First-principles data

According to r2SCAN, orthorhombic LaPdIn₄ [Cmcm] has a volume per atom of 24.1 Å3/atom.

According to HSE06, monoclinic GeP [C2/m] has a theoretical band gap E_g of 1.11 eV. As measured, GeP (C2/m) has a band gap of 0.9 eV.

At the r2SCAN level, KNaLuF5 [C2/m] shows a high-frequency dielectric constant ε_∞ of 2.05.

At the r2SCAN+rVV10 level, hexagonal NaBa₃Cl₇ [P6₃] shows a ρ of 3.47 g/cm3, an energy above the lowest-energy combination of other phases of 62 meV atom⁻¹ and a cohesive energy (E_coh) of 4.35 eV per atom.

At the r2SCAN level, Sn2(BO3)Cl [P321] shows a high-frequency dielectric constant ε_∞ (r2SCAN) of 4.48.

According to GW (G0W0 from HSE06), cubic MgCd₃Se₄ [P-43m] (start: HSE06) has a theoretical band gap E_g of 2.53 eV.

According to r2SCAN, rhombohedral Mg₂Ti₃B₂O₄ [R-3m] has a ρ of 4.51 g/cm3, an energy above the lowest-energy combination of other phases of 94 meV atom⁻¹, a cohesive energy (E_coh) of 6.06 eV per atom and an electronic density of states at the Fermi level N(E_F) of 0.22 per eV per atom.

According to r2SCAN, tetragonal BaSnBr₂F₂ [P4mm] has an enthalpy of formation of -2.48 eV per atom.

According to r2SCAN, orthorhombic LaCoSn₂ [Cmcm] has a volume per atom of 23.9 Å3/atom.

According to r2SCAN, orthorhombic Ta₂N [Pnnm] has a ρ of 15.69 g/cm3, a cohesive energy (E_coh) of 7.90 eV per atom and an electronic density of states at the Fermi level N(E_F) of 0.393 per eV per atom. Measurements on Ta2N (P63/mmc) find a cohesive energy of 7.98 eV per atom (atomization enthalpy at 298 K, thermochemical cycle). Measurements on Ta2N (hexagonal) find a density of 15.81 g/cm³.

At the r2SCAN level, monoclinic Y₂OS₂ [P2₁/c] shows a theoretical smallest direct gap of 3.05 eV.

According to r2SCAN, tetragonal Sc₂HfSnB [P4/mmm] has a volume per atom of 19.6 Å3/atom.